DFT results

Cs2Pb2STe2 [#12]
functional: MACE-MPA-0 (machine-learned potential)
remark: doubtful: it relaxed to a cell whose proportions differ from the given one's by over 8%
volume: 47 Å³/atom

CaBiPO6 [#149]
functional: PBEsol
volume: 12 Å³/atom

Pd2In3 intermetallic [#164]
functional: optB88-vdW
volume: 21 Å³/atom

cobalt silicide CoSi [#62], under biaxial strain of +2.4% in the (001) plane
functional: SG4
volume: 12 Å³/atom

In2BiSbSe4 [P2/m]
functional: vdW-DF2
volume: 32 Å³/atom

LuMgNO [#123]
functional: HSE06
volume: 12 Å³/atom

barium lutetium oxide Ba3Lu2O7 [#139], under biaxial strain of +2% in the (110) plane
functional: PBEsol
volume: 17 Å³/atom

TaNb2AsSb2 [#44]
functional: HSE06
volume: 20 Å³/atom

calcium magnesium sulfide CaMgS2 [#123]
functional: HSE06
volume: 21 Å³/atom

Fe3CuNi2Ge2 [Fmmm]
functional: PBEsol
volume: 11 Å³/atom

ordered Ga0.4Al0.2In0.4As [#160]
functional: PET-OMat-S (machine-learned potential)
volume: 26 Å³/atom

HgTe [F-43m], +2.4% biaxial strain in the (001) plane
functional: r2SCAN
volume: 36 Å³/atom
expt.: unstrained HgTe (F-43m): volume 34.01 Å³/atom (diffraction)